Simulation summary

| Crystal | Symmetry | Case | Method | Remark | Result | experiment |
|---|---|---|---|---|---|---|
| trigonal TiNi | P31m | -2% uniaxial strain along [0001] | PBEsol+DMFT | - | calculated E_gap 0.0 eV | unstrained TiNi (phase not stated): band gap 0 eV (metallic, no gap) |
| tetragonal Ir2VTiY | I-4m2 | - | PET-OMAD-S (machine-learned potential) | - | elastic stiffness constant C44 43.94 GPa; Poisson's ratio ν_H in the Hill approximation 0.364; longitudinal acoustic velocity (polycrystalline average) 4.625 km s⁻¹; polycrystalline transverse sound velocity 2.138 km s⁻¹; Debye temperature from elastic wave velocities 273.1 K | - |
| monoclinic RuAsSe | P2_1 | - | GGA-PBEsol | - | harmonic mean of the directional hole effective masses 0.782 mₑ | - |
| monoclinic zinc metavanadate | C2 | -3% uniaxial strain along [100], other dimensions held | PET-OMat-S (machine-learned potential) | - | E_strain 2.418 meV per atom; stress along the uniaxial loading direction (positive for tension) -1.690 GPa | - |
| Pb4Zn2N2AsP | Pm | - | HSE | - | mass density 7.781 g cm⁻³; average nearest-neighbour interatomic distance 2.262 Å; a-axis lattice constant 6.357 Å; b-axis length 3.843 Å; cell parameter along the c axis 9.650 Å; lattice angle β of the conventional cell 98.14 degrees | - |
| tetragonal GaFe4Ti3 | P4/mmm | - | AM05 | - | DOS within ~0.2 eV of E_F 0.625 states/eV per atom | - |
| orthorhombic Al5CuFeLa | Imm2 | - | SCAN | - | DOS within ~0.2 eV of E_F 0.477 states/eV per atom | - |
| rhombohedral PbNb4C2 | R-3m | - | r²SCAN | - | mass density 9.207 g cm⁻³; average nearest-neighbour interatomic distance 2.327 Å; a-axis lattice constant 3.188 Å; cell parameter along the c axis 37.07 Å; mean distance between the lead site and the 12 closest atoms 3.156 Å | - |
| orthorhombic LiAg9 | Pmmm | - | r2SCAN+SOC | doubtful: the k-mesh, or the interpolation on it, may be too coarse | DOS within ~0.2 eV of E_F 0.266 states/eV per atom | - |
| tetragonal Al7PSb6 | I-4m2 | - | GGA-PBEsol | - | calculated lowest direct band-gap energy E_dir 0.776 eV | - |
| C15 PuNi2 | Fd-3m | - | optPBE-vdW | - | DOS within ~0.2 eV of E_F 2.522 states/eV per atom; electron spin polarization in an energy window around E_F 80.37 %; largest atomic spin magnetic moment 5.035 μB | - |
| tetragonal Bi3Se3O2 | I4/mmm | - | SevenNet-0+D3(BJ) (machine-learned potential) | - | ΔE_f -0.8 eV/atom | - |
| VPt3Zn2 | P4/mmm | +1.6% biaxial strain in the (001) plane, other dimensions held | SevenNet-l3i5 (machine-learned potential) | - | E_strain 9.270 meV per atom; average in-plane stress (tensile positive) 6.080 GPa | - |
| PtSn2S6 | - | sheet | LDA | - | CBM depth below vacuum 5.1 eV | - |
| orthorhombic Cu5V | Cmmm | on the lattice of VNi5 | r²SCAN | - | calculated E_gap 0.0 eV | - |
| SnS | P63mc | at 1.5 GPa | r²SCAN | - | average volume per atom 30 Å³ per atom | SnS (Pnma) at ambient pressure: volume 24.54 Å³/atom (diffraction) |